Computed values

TASK gives intermetallic UHg2 (P6/mmm) a magnetic moment of 1.19 μB per atom.

r2SCAN meta-GGA predicts that a two-dimensional crystal of scandium indium telluride (ScInTe3) (Cmc21) (2-layer stack) has an electron affinity of 4.58 eV.

MGGAC gives the (110) surface of LaSb (P4/mmm) (14.6 Å film) (remark: doubtful) a work function of 3.46 eV.

r2SCAN meta-GGA gives Ge substituting for Sn in Ag2ZnSnS4 (I-4) (1 in 4) a substitution energy of 0.15 eV.

DFT-LDA gives the (100) surface of intermetallic RhPd3 (I4/mmm) (thickness t = 7.7 Å) a work function of 5.40 eV.

r2SCAN meta-GGA predicts that the (100) surface of Ti5Sb (Cmmm) (12.0 Å film) has a work function of 3.91 eV.

r2SCAN+rVV10 gives selenium-site silicon (Si_Se) (next to 2 Cu and 2 Ge) in orthorhombic copper germanium selenide (on 1 of 15 sublattice sites) a substitution energy of 1.21 eV.

OFR2 gives intermetallic SrNiSnPb2 (I4mm) (remark: doubtful: it includes the strain energy of another functional's geometry) a formation energy of -0.33 eV per atom.

HSE06+D3 gives ordered MoSe1.5Te0.5 (C2/m) a lattice constant a of 27.40 Å, a lattice constant b of 3.318 Å, a lattice constant c of 5.735 Å, a density of 7.227 g/cm³, a mean distance to the nearest neighbour of 2.536 Å and a β of the conventional cell of 101.2 °.

PBEsol+DMFT predicts that a two-dimensional crystal of chromium palladium oxide (CrPd2O6) (C2/m) (1 monolayer) has a largest lasting moment of a d shell in the paramagnet of 1.965 μB, a largest instantaneous moment of a d shell of 2.350 μB and a mass enhancement of the quasiparticles of 3.790.

rev-vdW-DF2 gives the (110) surface of lead hafnate (PbHfO3) (C2/m) (thickness t = 7.5 Å) (remark: doubtful: it includes the strain energy of another functional's geometry) a surface energy of 0.74 J/m².

DFT (PBEsol) gives the (001) surface of zinc zirconium germanide (Zn2ZrGe2) (Cmcm) (thickness t = 3.8 Å) (remark: doubtful) a density of states within about 0.2 eV of the Fermi level of 0.503 states/eV per atom.

DFT (PBEsol) gives neutral interstitial nitrogen (N_i) in iridium rhodium cobalt oxide (IrRh2CoO8) (Cmmm) (pure-element reservoirs, 24-atom supercell) a formation energy of 3.35 eV.

SevenNet-0 (machine-learned potential) predicts that intermetallic Hf6Fe5Ni (Immm) (remark: doubtful: it relaxed to a cell whose proportions differ from the given one's by over 8%) has a lowest optical phonon at the zone centre (negative if imaginary) of 64.40 cm⁻¹.

DFT (PBEsol) gives the (0001) surface of intermetallic MnFe3 (P63/mmc) (thickness t = 7.8 Å) (remark: doubtful) a surface energy of 3.16 J/m².

EV93 gives the (010) surface of ordered AlP0.8Sb0.2 (Cm) (thickness t = 4.0 Å) an ionization energy of 5.49 eV.

DFT (PBEsol) predicts that Sb substituting for Ge (site 6 of 8) in Ge8S3SeTe4 (Cm) (4.17% Sb) (remark: doubtful: the k-mesh, or the interpolation on it, may be too coarse) has a mean distance from the doped site to its 3 nearest neighbours of 2.641 Å and a change in volume per atom of 1.121 %.

MACE-MPA-0 (machine-learned potential) gives Pb6STe5 (C2/m) a volume of 34.0 Å³ per atom.

Experimentally, bulk GdPdBi (F-43m) has a band gap of 0.08 eV (polycrystal, Arrhenius slope of high-temperature resistivity). HSE06 hybrid DFT gives the (110) surface of intermetallic GdPdBi (F-43m) (thickness t = 4.7 Å) a computed band gap of 0.37 eV.

DFT-LDA predicts that magnesium-site indium (In_Mg) in ordered Mg0.5Zn0.5SnAs2 (I-4) (on 1 of 5 sublattice sites) (remark: doubtful: it includes the strain energy of another functional's geometry) has a substitution energy of 1.00 eV.

MACE-MPA-0 (machine-learned potential) predicts that Al substituting for Zn (9-fold site) in Pt2Zn3Ge2 (P63/mmc) (1 in 18) has a substitution energy of -0.56 eV.

SevenNet-0 (machine-learned potential) gives the (110) surface of K2IrCl2Br4 (C2/m) (thickness t = 11.5 Å) a surface energy of 0.05 J/m².

r2SCAN meta-GGA gives the (10-10) surface of intermetallic PdNiSn2 (P-3m1) (thickness t = 3.5 Å) a surface energy of 1.08 J/m².

r2SCAN meta-GGA gives the (100) surface of dysprosium rhodium silicide (DyRh2Si2) (I4/mmm) (thickness t = 4.0 Å) a magnetic moment of 0.96 μB per atom.